DFT results

PtPdSe2S2, 2D sheet, +1% uniaxial strain along the shortest lattice vector by DFT (r2SCAN) → calculated direct band gap 1.636 eV
rutile tungsten dioxide (P42/mnm, no. 136) by revPBE → N(E) within ~0.2 eV of EF 0.310 states/eV per atom
orthorhombic NbWMo2S8 (Pmm2, no. 25), +2.4% axial strain in the [100] direction by rev-vdW-DF2 → a-axis lattice constant 3.288 angstrom, cell parameter along the b axis 12.13 angstrom, unit-cell parameter c 5.532 angstrom, volumetric mass density 5.456 g/cc, average distance from each atom to its closest neighbor 2.418 angstrom, minimum first-shell distance around Nb 2.451 angstrom
rutile-type ZrO2 (P42/mnm), -0.75% biaxial strain in the (001) plane by DFT (PBEsol) → static relative permittivity 34.8; vs measured: unstrained ZrO2 (phase not stated): static permittivity 25
InGaMgO4 (R3m) by DFT (PBEsol) (remark: without LO-TO splitting) → highest Γ-point phonon frequency 646 cm^-1
Zr6BSnSi (P-62c) by DFT (PBEsol) → volumetric mass density 6.762 g/cc, average distance from each atom to its closest neighbor 2.730 angstrom, a-axis lattice constant 7.430 angstrom, unit-cell parameter c 7.242 angstrom
tetragonal Ba3ZrTi2O9 (P4mm, no. 99), under an applied pressure of 15 GPa by GLLB-SC → calculated direct band gap 4.031 eV
KFeTi2O6 (P4/mmm) by PET-OMat-S (machine-learned potential) (remark: without LO-TO splitting) → highest Γ-point phonon frequency 690 cm^-1
tetragonal Hf2TaTiO8 (P-4m2, no. 115) by DFT (PBE) (remark: doubtful) → N(E) within ~0.4 eV of EF 0.303 states/eV per atom, spin polarisation near the Fermi level 52.36 %
trigonal Co2Cu (P-3m1, no. 164), ε_biax = -1.5% in the (0001) plane by DFT (PBEsol) → N(E) within ~0.2 eV of EF 0.765 states/eV per atom, mean carrier speed at the Fermi energy 3.652 10⁵ m/s, spin polarisation near the Fermi level -56.19 %, maximum local spin moment 1.547 μ_B, strain energy 7.501 meV per atom, average of the two in-plane principal stresses (tension taken as positive) -7.537 GPa
tetragonal Fe3Co2Ni (P4/mmm, no. 123) by optB88-vdW (remark: doubtful: it includes the strain energy of another functional's geometry) → enthalpy of formation 0.02 eV/atom
cubic Al (aluminum) (Fm-3m, no. 225) by PBEsol+D3 → elastic constant C44 43.73 GPa, Poisson's ratio (Hill) 0.306, longitudinal wave velocity of the polycrystalline aggregate 7.034 km/s, speed of sound (shear waves, polycrystal) 3.719 km/s, Debye characteristic temperature from elastic data 492.0 K; vs measured: C44 28.5 GPa (cubic, single crystal, 298 K), Poisson's ratio 0.355 (298 K), longitudinal speed of sound 6.42 km/s (298 K), transverse speed of sound 3.04 km/s (298 K), Debye temperature 394 K (fcc)
monoclinic Na2CoFeF6 (C2/m, no. 12) by DFT (PBEsol) → magnetization M 0.70 μB per atom
cubic lead hafnate (Pm-3m, no. 221), starting from the Pm-3m structure by DFT (LDA) → calculated energy gap 2.36 eV; vs measured: PbHfO3 (perovskite, Pbam): band gap 3.4 eV (optical measurement)
orthorhombic Sc2InN3 (Immm, no. 71) by DFT (PBEsol) → lowest zone-center optical phonon frequency (negative if imaginary) 135.2 cm^-1
trigonal ordered NbS0.75Se1.25 (P3m1, no. 156), ε_biax = +3% in the (0001) plane by GFN1-xTB (tight binding) → calculated energy gap 0.00 eV